formula	space group	system	theory	result	measured
hexagonal Mg3Au	No. 194	biaxially strained by -1.6% in the (0001) plane	DFT-PBE	cell volume per atom 20 Å^3/atom	unstrained Mg3Au (P63/mmc): volume = 19.72 Å³/atom (diffraction)
hexagonal PbBi5	No. 189	pressure: 1.5 GPa	DFT-PBEsol	change in cell volume -2.397 %	-